DFT results

Cu3Au-type Ni3Sn, (001) biaxial strain, ε = +3% by hybrid DFT (HSE06) → lowest Γ-point phonon frequency excluding acoustic modes (imaginary reported as negative) 122.0 cm-1
intermetallic TaV3Pt4Al4 (P-43m) by HISS → electron effective mass 0.47 mₑ
Ruddlesden–Popper Sr4Ti3O10, (001) biaxial strain, ε = +0.5% by rigid-ion Morse (force field) → strain-induced change in total energy 0.447 meV/atom, average in-plane normal stress (+ tensile, − compressive) 1.102 GPa
Sr4SbTe2Cl (I4/mmm) by PET-MAD-S 1.6 (machine-learned potential) → cell volume per atom 36.3 Å^3/atom
magnesite (MgCO3), uniaxial strain ε = -1.5% along [1-100] by ωB97X → calculated smallest direct gap 13.04 eV
intermetallic Mg2YCu2 (I4/mmm) by DFT-PBEsol → compression modulus 68 GPa
magnesium lead tin sulfide Mg2Pb2SnS5 (R3m), uniaxially strained by +2.4% along [0001], zero transverse strain by hybrid DFT (HSE06) → calculated electronic band gap 0.73 eV
strontium copper nickel phosphide SrCuNiP2 (I-4m2) by PET-OMat-S (machine-learned potential) → compression modulus 91 GPa
MgZn (Cmmm) by DFT (r2SCAN) → ρ(300 K) 8.1 uOhm cm; vs experimental value: MgZn (phase not stated): resistivity = 35.088 μΩ cm (polycrystal, 313 K, electrical conductivity, deformed sample)
intermetallic CaMgAl (Imma) by DFT (r2SCAN) → unit cell dimension a 5.906 Å, b 5.953 Å, cell length c 8.293 Å, crystal density 2.081 g/cm^3, average nearest-neighbor distance 3.102 Å
intermetallic ZrNiCuAl (F-43m) by DFT (LDA) → formation energy -0.53 eV/atom
palladium silver arsenide Pd2AgAs (Fm-3m) by DFT (r2SCAN) → cell volume per atom 15.9 Å^3/atom
Ca2Os2Ge2C (C2/m), sheared by +1.2% between the [010] and [001] axes by DFT-PBEsol (remark: without LO-TO splitting) → highest-frequency Γ mode without LO–TO splitting 946 cm-1
GaAl3SbAs3 (P3m1) by DFT (r2SCAN) → harmonic mean of the directional hole effective masses 0.246 mₑ
B2 NiAl (Pm-3m) by PET-OMAD-S (machine-learned potential) → Hill shear modulus 61.54 GPa, Young's modulus (Voigt–Reuss–Hill average) 163.1 GPa, single-crystal elastic constant C11 187.7 GPa, single-crystal elastic constant C12 139.6 GPa, single-crystal elastic constant C44 113.2 GPa, ω_max(Γ) of the simulation cell 349.7 cm-1; vs experimental value: shear modulus = 71.5 GPa (polycrystal, 295 K), Young's modulus = 190 GPa, C11 = 211.5 GPa (B2), C12 = 143.2 GPa (B2), C44 = 112.1 GPa (B2)
YAl (Cmcm) by DFT-PBEsol (remark: without LO-TO splitting) → highest-frequency Γ mode without LO–TO splitting 318 cm-1
barium lanthanum ruthenium oxide Ba2LaRuO6 (R-3), uniaxial strain ε = +1% along [0001] by DFT (r2SCAN) (remark: not the ground state; without LO-TO splitting) → highest-frequency Γ mode without LO–TO splitting 739 cm-1
intermetallic TiAg3 (P63/mmc) by DFT-PBEsol → unit cell dimension a 5.774 Å, cell length c 4.615 Å, crystal density 9.261 g/cm^3, average nearest-neighbor distance 2.840 Å, shortest Ag–neighbor distance in the first coordination shell 2.840 Å, longest center-to-vertex distance in the Ag coordination polyhedron 2.905 Å
PbSiO4 (P-421m) by HLE17 → calculated smallest direct gap 0.279 eV
Cd3Sc3P3SeS2 (Cm) by PET-OMat-S (machine-learned potential) → cell volume per atom 26.6 Å^3/atom
silver antimonide Ag3Sb (Pmmn), (010)-plane biaxial strain: +2.25%, cell clamped out of plane by DFT-PBEsol → DOS near E_F (about ±0.2 eV) 0.237 states/eV per atom, strain-induced change in total energy 11.68 meV/atom, average in-plane normal stress (+ tensile, − compressive) 4.176 GPa
SrLiAuGeS2Se2 (P1) by DFT (r2SCAN) → formation energy -1.06 eV/atom
3C-SiC (F-43m), +1% biaxial strain in the (111) plane by EDIP (force field) → lowest Γ-point phonon frequency excluding acoustic modes (imaginary reported as negative) 1078 cm-1
B3P2Sb (P-4m2) by DFT-PBEsol (remark: without LO-TO splitting) → highest-frequency Γ mode without LO–TO splitting 745 cm-1
ZrHfSe2Te2 (P2/m) by rVV10 → formation energy -1.04 eV/atom
BeCdSeTe (Pmm2), +1% uniaxial strain along [001] by DFT-PBEsol → cell volume per atom 24.9 Å^3/atom
L11 PtAg (R-3m) by r2SCAN+rVV10 → DOS near E_F (about ±0.2 eV) 0.370 states/eV per atom, average v_F 9.156 10⁵ m/s
strontium palladium oxide Sr2PdO4 (Cmmm) by M06-SX → calculated electronic band gap 2.97 eV
cadmium gallium bismuth telluride CdGa4Bi4Te (R3m), (11-20) biaxial strain, ε = +3% by DFT-PBEsol → cell volume per atom 33.4 Å^3/atom
Ba4Sb2O (I4mm), keeping the Sr4Sb2O lattice by SG4 (remark: doubtful: the gap is so narrow that the bands may be crossed or inverted) → calculated smallest direct gap 0.084 eV
InGa2BP4 (R3m), (0001) biaxial strain, ε = -0.5% by DFT-PBEsol (remark: without LO-TO splitting) → highest-frequency Γ mode without LO–TO splitting 709 cm-1
GdYO2F2 (C2/m) by DFT (LDA) → max. atomic spin moment m_s 6.885 μB